Calculated properties

DFT-PBE predicts that Mg2Ni3B [P4332] has a volume of 11.7 Å³/atom.

DFT-r2SCAN predicts that Mo₄IrRhCu₂ intermetallic [P4/mmm, #123] (-4.5% biaxial strain in the (001) plane) has a volume of 13.5 Å³/atom.

SevenNet-0 (machine-learned potential) predicts that Ru2BiO6 [P-31m] (+1% biaxial strain in the (0001) plane) has a volume of 12.9 Å³/atom.

DFT-PBEsol predicts that MnB₂ (manganese boride) [R3̄m, #166] has a volume of 7.5 Å³/atom. When MnB2 (P6/mmm) is measured, the volume is 7.93 Å³/atom (diffraction).

DFT-r2SCAN gives corundum-type V2O3 [R-3c] (-1% biaxial strain in the (11-20) plane) a volume of 10.0 Å³/atom. Measurements on unstrained V2O3 (R-3c) find a volume of 9.91 Å³/atom (diffraction).

DFT-HSE06 gives Cu4AlGa2BS8 [C2] (-1% biaxial strain in the (001) plane) a volume of 17.4 Å³/atom.

DFT-PBEsol gives Sr2SbTaO6 [R-3] (at 6 GPa) a volume of 13.6 Å³/atom.

PET-MAD-S 1.6 (machine-learned potential) predicts that SrPb₄Se₄S [Immm, #71] has a volume of 29.2 Å³/atom.

PET-OMat-S (machine-learned potential) gives MnFeSn₂ intermetallic [P4/mmm, #123] (remark: not the ground state) a volume of 15.5 Å³/atom.

CHGNet 0.3.0 (machine-learned potential) predicts that layered perovskite Sr₂VO₄ (+0.75% biaxial strain in the (001) plane) has a volume of 13.8 Å³/atom. In experiments on unstrained Sr2VO4 (I4/mmm), the volume is 13.22 Å³/atom (diffraction).

MACE-MPA-0 (machine-learned potential) predicts that MoFeIr₂ intermetallic [P4/mmm, #123] (-1.2% uniaxial strain along [001]) has a volume of 13.8 Å³/atom.

rigid-ion Morse (force field) predicts that Sr₂Al₂O₅ (strontium aluminum oxide) [P4/mmm, #123] has a volume of 12.1 Å³/atom.

DFT-r2SCAN gives BaVF₆ (barium vanadium fluoride) [R3̄m, #166] a volume of 14.0 Å³/atom.

DFT-HSE06 predicts that Rb8AgAuBr6 [Immm] has a volume of 43.8 Å³/atom.

PET-OMAD-S (machine-learned potential) predicts that SrAuAs [P-6m2] (+2.4% biaxial strain in the (0001) plane) has a volume of 25.1 Å³/atom.

DFT-PBEsol predicts that Au₂SnSb (gold tin antimonide) [Fd3̄m, #227] has a volume of 22.5 Å³/atom.

PET-OMAD-S (machine-learned potential) gives Pt3AuZn4 [P4/mmm] a volume of 14.3 Å³/atom.

AM05 predicts that Pb₃SnCd₂Te₆ (lead tin cadmium telluride) [P3m1, #156] has a volume of 31.4 Å³/atom.

DFT-r2SCAN gives Cu₂CdGeS₃Se [Cm, #8] a volume of 20.6 Å³/atom.

DFT-r2SCAN predicts that HfCrPt₆ intermetallic [P4/mmm, #123] has a volume of 15.5 Å³/atom.

DFT-PBEsol predicts that Sc₃RhCo₂ intermetallic [I4/mmm, #139] (I4/mmm order with 67% unlike pairs) has a volume of 15.2 Å³/atom.

DFT-PBEsol predicts that Pd3Al [Pm-3m] has a volume of 14.3 Å³/atom.

optB88-vdW gives LuTe (lutetium telluride) [P6̄m2, #187] a volume of 27.8 Å³/atom. When LuTe (Fm-3m) is measured, the volume is 26.48 Å³/atom (diffraction).

MS0 predicts that UAs2O6 [P-3m1] has a volume of 11.8 Å³/atom.